DFT results

With r²SCAN, we obtain for Mn$_2$Zn$_{11}$ [I-43m] a volume of 14.2 Å³ per atom.
Calculations on La$_2$Ni$_3$GaSi$_4$ [P-4m2] with r²SCAN yield a volume of 16.6 Å³ per atom.
With r²SCAN, we obtain for Ir$_2$TiIn [I4/mmm] a volume of 15.7 Å³ per atom.
Experimentally, TlBS2 (R-3m) has a volume of 20.49 Å³/atom (diffraction). With r2SCAN+rVV10, we obtain for TlBS$_2$ [R-3c] a volume of 24.0 Å³ per atom.
Calculations on RbCeTiS$_4$ [P2$_1$/m] with r2SCAN+rVV10 yield a volume of 27.5 Å³ per atom.
With r2SCAN+rVV10, we obtain for Cs$_2$Ce$_2$Se$_5$ [Cmce] a volume of 31.2 Å³ per atom.
Experimentally, CaAuGa (Pnma) has a volume of 21.31 Å³/atom (diffraction). Calculations on CaAuGa [Imm2] with r²SCAN yield a volume of 21.4 Å³ per atom.
With r²SCAN, we obtain for Sr2Au4Al3Ge [P-4m2] a volume of 21.3 Å³ per atom.
With r²SCAN, we obtain for Li$_3$Sc$_3$TcO$_8$ [R-3m] a volume of 10.8 Å³ per atom.
Calculations on HgZn3(CO3)4 [R32] with r²SCAN yield a volume of 10.2 Å³ per atom.
With r2SCAN+U+rVV10, we obtain for NaMg$_2$MnBr$_8$ [P2/m] a volume of 26.7 Å³ per atom.
With r²SCAN, we obtain for Ti2RhZn [P4/mmm] a volume of 15.0 Å³ per atom.
Experiment gives Dy2PtAl6Si4 (R-3m) a volume of 19.37 Å³/atom (293 K, diffraction). With r²SCAN, we obtain for Dy2PtAl6Si4 [R-3m] a volume of 19.4 Å³ per atom.
Calculations on Y$_2$RuPt$_3$Al$_4$ [P-4m2] with r²SCAN yield a volume of 18.1 Å³ per atom.
Calculations on RbKNaF4 [Cmc21] with r²SCAN yield a volume of 18.0 Å³ per atom.
With r²SCAN, we obtain for BaNi2Ga [P63/mmc] a volume of 20.8 Å³ per atom.